1. hexagonal BaAu3Zn2 (space group P6/mmm): r²SCAN dω/dP of the highest-frequency Γ-point mode 6.19 cm⁻¹ per GPa, Grüneisen constant of the highest-wavenumber vibration at the Brillouin zone centre 2.62, pressure coefficient of the highest-frequency Raman mode 2.95 cm⁻¹ per GPa, smallest zone-centre mode Grüneisen parameter γi (ω > 50 cm⁻¹) 1.81, bulk modulus under hydrostatic pressure 79 GPa
2. monoclinic Sc2Rh3Ge5 (space group C2/c): PBEsol dω/dP of the highest-frequency Γ-point mode 4.16 cm⁻¹ per GPa, Grüneisen constant of the highest-wavenumber vibration at the Brillouin zone centre 1.77, pressure coefficient of the highest-frequency Raman mode 4.30 cm⁻¹ per GPa, smallest zone-centre mode Grüneisen parameter γi (ω > 50 cm⁻¹) -0.81, bulk modulus under hydrostatic pressure 139 GPa, maximum phonon frequency ω_max at the Gamma point (no NAC) 328 cm-1
3. tetragonal CeOs2Si2 (space group I4/mmm): PBEsol dω/dP of the highest-frequency Γ-point mode 5.95 cm⁻¹ per GPa, Grüneisen constant of the highest-wavenumber vibration at the Brillouin zone centre 2.62, pressure coefficient of the highest-frequency Raman mode 5.95 cm⁻¹ per GPa, smallest zone-centre mode Grüneisen parameter γi (ω > 50 cm⁻¹) 0.87, bulk modulus under hydrostatic pressure 180 GPa, maximum phonon frequency ω_max at the Gamma point (no NAC) 409 cm-1
4. W2Si (space group I4/mcm): r²SCAN dω/dP of the highest-frequency Γ-point mode 3.00 cm⁻¹ per GPa, Grüneisen constant of the highest-wavenumber vibration at the Brillouin zone centre 1.80, pressure coefficient of the highest-frequency Raman mode 2.30 cm⁻¹ per GPa, smallest zone-centre mode Grüneisen parameter γi (ω > 50 cm⁻¹) 1.44, bulk modulus under hydrostatic pressure 300 GPa, maximum phonon frequency ω_max at the Gamma point (no NAC) 499 cm-1
5. zircon ScVO4: r²SCAN dω/dP of the highest-frequency Γ-point mode 5.59 cm⁻¹ per GPa, Grüneisen constant of the highest-wavenumber vibration at the Brillouin zone centre 0.98, pressure coefficient of the highest-frequency Raman mode 5.59 cm⁻¹ per GPa, smallest zone-centre mode Grüneisen parameter γi (ω > 50 cm⁻¹) -7.77, bulk modulus under hydrostatic pressure 164 GPa, maximum phonon frequency ω_max at the Gamma point (no NAC) 938 cm-1; vs experimental value: highest zone-centre phonon 914.2 cm⁻¹ (powder, Raman)